Simulation summary

Q: What does r2SCAN give for cubic NiZr4S8 in F-43m (remark: the magnetic order is undecided)?
A: The magnetic moment is 0.01 μB per atom.

Task: estimate the r2SCAN result for Li2SiS3 in Cc.
Answer: volume 19.5 Å³ per atom

Q: What does r2SCAN give for rhombohedral Tm3YC2O2 in R3m?
A: The volume is 14.6 Å³ per atom.

When FeGe (P213) is measured, the volume is 12.89 Å³/atom (diffraction).
Task: estimate the r2SCAN result for tetragonal FeGe in I-4m2.
Answer: volume 15.2 Å³ per atom

Task: estimate the r2SCAN+D4 result for monoclinic Cu3(TeO3)2F2 in C2/m.
Answer: magnetic moment 0.08 μB per atom

Measurements on NaYF4 (β, fluorite structure, Fm-3m) find a density of 3.87 g/cm³ (298 K).
Q: What does PBE give for tetragonal NaYF4 in I41/amd?
A: The density is 3.82 g/cm³, the energy above competing phases is -37 meV/atom and the cohesive energy is 5.33 eV/atom.

Task: estimate the r2SCAN+U result for triclinic Na11Ni4Te3O19 in P1.
Answer: formation energy -1.62 eV per atom

Q: What does HSE06+D3 give for orthorhombic BaSiOTeSe in P212121?
A: The calculated least direct gap is 2.94 eV, the density is 5.10 g/cm³ and the energy above competing phases is 23 meV/atom.